| Formula | Symmetry | System | experiment | Functional | Remark | Result |
|---|---|---|---|---|---|---|
| Ba2MgF6 | P-3m1 | - | - | PET-MAD-S 1.6 (machine-learned potential) | - | volume per atom 16.5 Å^3/atom |
| CuZn3 | P63/mmc | - | - | PBE | - | volume per atom 13.8 Å^3/atom |
| aluminum oxide | R-3 | under uniaxial strain of +2% in the [0001] direction, other dimensions fixed | unstrained Al2O3 (α, corundum, R-3c): band gap 8.75 eV | GW (G₀W₀@PBE) | - | calculated energy gap 8.40 eV |
| In2Ga4Se3S3 | - | 2D form, uniaxial ε = +6% along the shortest lattice translation | - | r2SCAN+D3(BJ) | doubtful | ionization potential (IP) 6.17 eV |
| LaBi2O4Cl | P4/mmm | +2.25% shear strain between [110] and [001] | - | PBEsol | without LO-TO splitting | ω_max(Γ) 506 cm⁻¹ |
| ScAlN2 | Cm | - | - | r2SCAN | - | d_min(Sc–first shell) 2.059 Å; d_max from Sc to its first coordination shell 2.179 Å |
| SnPbO3 | Amm2 | -3.6% biaxial strain parallel to (001) | unstrained SnPbO3 (Fd-3m): band gap 2.8 eV (powder, UV-vis diffuse reflectance) | HSE06 | - | calculated energy gap 3.26 eV |
| BeCd4Se2Te3 | Cm | +2% uniaxial strain along [001] | - | PBEsol+D3(BJ) | - | calculated direct gap E_g,dir 0.480 eV |
| Lu4Co7Ge6 | Im-3m | - | - | PBE | - | formation energy per atom -0.59 eV atom⁻¹ |
| bismuth tungstate | Cmce | - | - | PBEsol | doubtful | hole effective mass m_h* harmonically averaged over directions 1.599 m_0 |
| HfTiV2O8 | P2 | under an applied pressure of 4.5 GPa | - | PBEsol | - | density of states within about 0.4 eV of the Fermi energy 0.383 states/eV per atom; near-E_F spin polarization 92.35 %; max. atomic spin moment m_s 1.035 μB |
| TmEu2Ir3Ga8 | Immm | - | - | PBE+U | - | formation energy per atom -0.50 eV atom⁻¹ |